Simulation summary

We ran GLLB-SC on LiGaSeS (#24) (-0.75% biaxial strain in the (001) plane) and found that its computed band gap Eg is 4.36 eV.

When Nb4CN2 (I-4m2) is calculated with HSE06, the computed band gap Eg is 0.00 eV.

We ran HLE17 on BaSrAg2S2Se (#8) and found that its computed band gap Eg is 1.87 eV.

We ran HSE06 on Ir5Si (#65) and found that its computed band gap Eg is 0.00 eV.

When FeCu2In4 (I4/mmm) is calculated with PBEsol (remark: not the ground state), the computed band gap Eg is 0.00 eV.

We ran PBEsol on SrAuSi (#119) and found that its computed band gap Eg is 0.00 eV.

We ran vdW-DF-cx on CaNiAgSi2 (F222) and found that its computed band gap Eg is 0.00 eV.

We ran vdW-DF-C09 on GaAl3N4 (#160) (at 4 GPa) and found that its computed band gap Eg is 2.92 eV. In the lab, Al0.75Ga0.25N (alloy, wurtzite, P63mc) shows a band gap of 5.25 eV (film, 300 K, deep-UV photoluminescence).

When CsYS2 (#160) is calculated with DD-RSH-CAM, the computed band gap Eg is 3.86 eV.

We ran PBEsol on MgCd3Te4 (P3m1) (+1% uniaxial strain along [1-100]) and found that its computed band gap Eg is 0.94 eV.

When Cu3In3SeS5 (#157) is calculated with PBEsol, the computed band gap Eg is 0.00 eV.

When half-Heusler ScRhTe is calculated with mBJ, the computed band gap Eg is 0.89 eV.

When NiAs-type BaO (P63/mmc) is calculated with CAM-B3LYP, the computed band gap Eg is 6.92 eV. In the lab, BaO (Fm-3m) shows a band gap of 3.95 eV.

We ran DSH on Sr6S5Se (C2/m) (+2.25% biaxial strain in the (001) plane) and found that its computed band gap Eg is 4.20 eV.

When ScAl3O6 (#187) is calculated with SCAN+rVV10, the computed band gap Eg is 3.14 eV.

When Li2PtO3 (C2/m) is calculated with HSEsol, the computed band gap Eg is 3.64 eV. In the lab, it shows a band gap of 2.3 eV (UV-visible reflectance).